Simulation summary

Task: estimate the r²SCAN+rVV10 result for KRbLaYS4 [P2/m].
Answer: energy of formation -2.24 eV/atom

Task: estimate the r²SCAN+SOC result for ScRu3B2 [P6/mmm, No. 191].
Answer: volume 12.5 Å³/atom

Q: What does HSE03 give for SbSCl [C2/m, No. 12]?
A: The calculated band gap is 1.82 eV.

Task: estimate the r2SCAN meta-GGA result for Cu2SiS3 [Cmc21, No. 36] (+1.5% isotropic strain within the (010) plane) (remark: without LO-TO splitting).
Answer: top optical phonon 543 cm-1

Task: estimate the GGA-PBEsol result for GaAl2N3 [Imm2, No. 44].
Answer: long-wavelength refractive index (mean over directions) 2.232
When GaAl2N3 (alloy, P63mc) is measured, the refractive index is 2.211 (film, along c, prism coupling at 632.8 nm).

Task: estimate the DFT-LDA result for PtIrGe2 [Pmc21, No. 26].
Answer: volume 15.4 Å³/atom

Q: What does r²SCAN+D3(BJ) give for InGa3Te2S2 [P3m1, No. 156]?
A: The mean electron mass is 0.18 m_e.

Task: estimate the GGA-PBEsol result for RuRh2 [Immm].
Answer: phonon-limited resistivity at 300 K 7.5 μΩ cm

Task: estimate the MN15-L result for ZnAlPSe [R3m].
Answer: mean electron mass 0.35 m_e

Task: estimate the GGA-PBEsol result for BaMgZnGa2 [I-4m2, No. 119] (+2% axial strain in the [110] direction).
Answer: lowest optical phonon at the zone centre (negative if imaginary) 80.46 cm⁻¹

Q: What does HISS+SOC give for MgZn3Se4 [P-43m, No. 215]?
A: The elastic constant C44 is 36.92 GPa, the Poisson's ratio (Hill average) is 0.312, the longitudinal speed of sound in a polycrystal is 4.574 km/s, the transverse speed of sound in a polycrystal is 2.390 km/s and the elastic Debye temperature is 277.7 K.

Q: What does mTASK give for MgGeP2 [I-42d, No. 122] (+2% isotropic strain within the (100) plane)?
A: The calculated band gap is 2.49 eV.
In experiments on unstrained MgGeP2 (sphalerite, F-43m), the band gap is 2.0 eV.